Calculated properties

At the MACE-MPA-0 (machine-learned potential) level, orthorhombic CuRhTa4 (Cmmm) shows a V/N of 16.5 A^3/atom.
According to PBEsol+D3(BJ), orthorhombic CaSr2BaO4 (Cmmm) has a formation energy of -2.94 eV/atom.
According to PET-OMAD-S (machine-learned potential), tetragonal RuCr4 (I4/m) (+2% biaxial strain in the (001) plane) has a V/N of 11.9 A^3/atom.
As measured, unstrained Se (P3221) has a volume of 27.10 Å³/atom (diffraction). According to r2SCAN+D3(BJ), trigonal Se (P3121) (+0.8% biaxial strain in the (11-20) plane) has a V/N of 27.2 A^3/atom.
At the r2SCAN+SOC level, BaSrSbI (R3m) shows a conduction-band effective mass of 0.42 m_0.
According to r²SCAN, orthorhombic CuPtSc (Cmcm) has a calculated electronic band gap of 0.00 eV.
Measurements on unstrained LiO (P63/mmc) find a highest zone-centre phonon of 788 cm⁻¹ (powder, Raman). According to HSE, tetragonal LiO (P42/mnm) (-1.6% uniaxial strain along [100]) (remark: without LO-TO splitting) has a highest optical phonon frequency at Γ of 941 1/cm.
As measured, MoS2 (R3m) at ambient pressure has a volume of 17.73 Å³/atom (diffraction). According to rev-vdW-DF2, 3R-MoS2 (R3m) (at 1 GPa) has a V/N of 17.5 A^3/atom.
At the LAK level, rhombohedral AlGa2B2N5 (R3m) shows a V/N of 9.2 A^3/atom.
At the HSE level, rhombohedral HgCd4S3Te2 (R3m) shows a calculated electronic band gap of 0.35 eV.
According to SCAN, trigonal SnMgS2 (P3m1) has a calculated electronic band gap of 1.83 eV.
According to GGA-PBEsol, monoclinic Al2Cd4PNO4 (Cm) has a bulk modulus B0 of 107 GPa.
According to HSE, monoclinic AgCu3Ba2O4 (C2/m) has a formation energy of -1.35 eV/atom.
At the GGA-PBEsol level, orthorhombic GaSc2Y2N5 (Immm) shows a hole effective mass (harmonic mean over directions) of 0.396 m_0.
At the mBEEF level, orthorhombic ZnIr2Mo (Cmmm) shows a V/N of 13.9 A^3/atom.
At the r²SCAN level, cubic SrNaP (F-43m) shows a conduction-band effective mass of 0.24 m_0.
At the r2SCAN+D3(BJ)-ATM level, trigonal YCsS2O8 (P-3m1) shows a static dielectric constant κ of 5.9.
At the GGA-PBEsol level, tetragonal Au2BaO4 (I41/a) (+1.2% uniaxial strain along [001]) shows a static dielectric constant κ of 10.9.
As measured, ZrSi (B27, Pnma) has a formation enthalpy of -35.3 kcal/mol (298 K). At the r²SCAN level, β-ZrSi shows a formation energy of -0.99 eV/atom.
When MgSiO3 (enstatite, Pbca) is measured, the band gap is 8.8 eV (300 K, normal-incidence specular reflectance). According to GGA-PBEsol, HP-clinoenstatite MgSiO3 has a calculated electronic band gap of 4.58 eV.
At the vdW-DF3-opt1 level, tetragonal B3P2Sb (P-4m2) shows a V/N of 13.6 A^3/atom.
Experimentally, CuAlO2 (R-3m) has a volume of 10.04 Å³/atom (diffraction). At the DFT-LDA level, delafossite CuAlO2 (R-3m) shows a V/N of 9.6 A^3/atom.
At the r²SCAN level, Cd2Zn3S3Se2 (Imm2) (remark: without LO-TO splitting) shows a highest optical phonon frequency at Γ of 309 1/cm.
At the r²SCAN level, CsNa2LaCl6 (R3) (on the lattice of CsNa2YCl6) shows an average nearest-neighbor distance of 2.807 Å and an average of the 6 shortest interatomic distances from the La site of 2.803 Å.
At the r²SCAN level, trigonal IrSrNaH6 (P3m1) (remark: without LO-TO splitting) shows a highest optical phonon frequency at Γ of 2066 1/cm.
At the r2SCAN+rVV10 level, monoclinic AlB2N3 (Cm) (at 12 GPa) shows a longest B–neighbour distance in the first coordination sphere of 1.469 Å and a volume change of -5.854 %.
At the LDA (VWN) level, orthorhombic PtIr2 (Immm) shows a DOS within ~0.2 eV of EF of 1.241 states/eV per atom and an average Fermi velocity of 4.610 10⁵ m/s.
At the r²SCAN level, tetragonal In2CuSbSe2 (I-4m2) shows a lowest optical-branch frequency at the BZ center (negative for an imaginary mode) of 36.76 1/cm.
At the r²SCAN level, trigonal Sn2SrSe3 (P-3m1) (on the lattice of CaSn2Se3) shows a calculated minimum direct energy gap of 0.517 eV.
At the PET-OMAD-S (machine-learned potential) level, MgCuP (F-43m) shows a lowest optical-branch frequency at the BZ center (negative for an imaginary mode) of 127.5 1/cm.
According to DFT-LDA, monoclinic BaLiBO3 (C2/m) has a calculated electronic band gap of 3.91 eV.
At the HSE level, orthorhombic Mo2HfO (Cmmm) shows a calculated electronic band gap of 0.00 eV.